Simulation summary

Cu<sub>2</sub>B<sub>2</sub>O<sub>5</sub> (P-1) | r2SCAN | calculated direct gap E<sub>g</sub>^dir: 1.11 eV
RbZnNiF<sub>6</sub> (Imma) | r²SCAN+U | volume: 14.4 Å³ per atom
CsCl-type TiZn | PBE | volume: 15.6 Å³ per atom
Fe(BF<sub>4</sub>)F (P4/n) | r²SCAN+U | maximum local magnetic moment: 3.40 μB | saturation magnetization: 0.00 T | energy of the lowest non-ferromagnetic order relative to the ferromagnetic state: -19 meV per magnetic atom
CdInAlTe<sub>4</sub>(100) slab (I-4) | HSE06, with the vacuum from r²SCAN | ionisation potential at the HSE06 level: 6.33 eV | HSE06 electron affinity: 4.15 eV
BiBr<sub>3</sub> (Pnma) | r²SCAN+D4 | calculated energy band gap: 3.00 eV
Cs6RbTlO4 (P3m1) | r²SCAN+rVV10 | shear modulus μ: 6 GPa | elastic modulus (E): 15 GPa
ScCuAl<sub>2</sub> (Cmcm) | r2SCAN | shear modulus μ: 70 GPa | elastic modulus (E): 172 GPa
RbNaCu<sub>6</sub>S<sub>4</sub> (P-3m1) | r2SCAN | formation energy: -0.55 eV atom⁻¹
TiVGaC (P-3m1) | r2SCAN | formation energy: -0.71 eV atom⁻¹
Cu3Au-type TiPt<sub>3</sub> | PBE | net magnetic moment μ: 0.00 Bohr magnetons per atom
LiRhSi<sub>2</sub>O<sub>6</sub> (C2/c) | r²SCAN+rVV10 | density ρ: 4.21 g/cm³ | formation energy ΔE<sub>cp</sub> relative to the most competing phases: 28 meV atom⁻¹ | atomisation energy per atom: 5.83 eV atom⁻¹
Lu<sub>2</sub>CSe (R-3m) | HSE06 | calculated direct gap E<sub>g</sub>^dir: 0.91 eV
Cs2CdZn3Bi4 (Ibam) | r²SCAN+rVV10 | net magnetic moment μ: 0.00 Bohr magnetons per atom
Tl<sub>2</sub>TeSe<sub>4</sub> (Cmcm) | r²SCAN+rVV10 | density ρ: 6.94 g/cm³ | formation energy ΔE<sub>cp</sub> relative to the most competing phases: 10 meV atom⁻¹ | atomisation energy per atom: 2.79 eV atom⁻¹
GaP | HSE06 | volume: 20.4 Å³ per atom; vs measured: volume 20.24 Å³/atom (diffraction)